formula & space group & case & functional & remark & result & expt. \\
\hline
VInSbF$_{6}$ & No. 143 & - & TASK & - & maximum local spin moment 2.777 Bohr magnetons & - \\
H3OBr & R3m & sheet, 1 layer & HSE06+D3 & - & electron effective mass m* 0.55 m_e & - \\
V12Ge3As & Fm-3 & - & LDA & - & calculated band gap 0.00 eV & - \\
LiLa2FeO6 & R-3 & P substituting for Fe, 1 in 4 & MS0 & not the ground state & net spin magnetic moment per cell 9.001 Bohr magnetons; maximum local spin moment 2.368 Bohr magnetons & - \\
La6AlSb2 & - & (10-10) film, about 7 Å thick (on the ordered crystal's own axes) & PBEsol & - & unit cell dimension a 4.457 Å; b-axis lattice constant 8.487 Å; mean NN distance 3.142 Å; separation of the outermost nuclei along the surface normal 5.745 Å & - \\
IrAl$_{3}$ & No. 194 & arsenic atom occupying an iridium lattice site (As$_{\mathrm{Ir}}$), 25% As & PBEsol & - & N(E) within ~0.4 eV of E$_{F}$ 0.249 states/eV per atom & - \\
NiZrP$_{2}$ & No. 129 & (100) face, 7.2 Å film & r²SCAN & - & mean NN distance 2.376 Å; film thickness (nucleus to nucleus) 5.650 Å; shortest interatomic distance 2.127 Å & - \\
barium magnesium fluoride (BaMgF$_{4}$) & No. 36 & - & N12-SX & - & calculated maximum bandgap in the neighbourhood of the Fermi energy 9.362 eV; calculated gap between the highest occupied and lowest unoccupied levels 9.362 eV & optical gap 9.5 eV (absorption onset from transmission and excitation spectra) \\
Ba2Zn4In3Sn & P-4m2 & Li substituting for Zn (site 2 of 3), 1 in 16 & PET-OMat-S (machine-learned potential) & - & substitutional energy -0.08 eV & - \\
ZnCdGe$_{2}$O$_{6}$ & No. 146 & - & SCAN & doubtful: it includes the strain energy of another functional's geometry & mixing energy relative to ZnGeO$_{3}$ and CdGeO$_{3}$ in the R3c structure 25.36 meV per atom & - \\
Ga$_{2}$AlIn$_{3}$N$_{6}$ & No. 1 & - & MACE-MPA-0+D3(BJ) (machine-learned potential) & - & longitudinal sound speed in the polycrystalline material 5.934 km s⁻¹; aggregate shear-wave velocity V$_{S}$ 3.175 km s⁻¹; Debye temperature from elastic constants 447.2 K & - \\
CeAgAs2 & P4/nmm & (100) surface, 6.1 Å film & PBEsol & - & surface formation energy 1.34 J/m² & - \\